## calcium lutetium manganese silicide (CaLuMn4Si4) (space group P4/mmm)
DFT-r2SCAN results
volume per atom: 17 Å³ per atom

## PtCu2Y2Sr2BaO10 (space group Cm)
r2SCAN+U results
volume per atom: 14 Å³ per atom

## β-TaLi3O4
DFT-r2SCAN results
volume per atom: 9 Å³ per atom
observed: volume = 9.39 Å³/atom (diffraction)

## rubidium lithium niobium selenide (Rb2LiNbSe4) (space group Fddd)
r2SCAN+rVV10 results
volume per atom: 32 Å³ per atom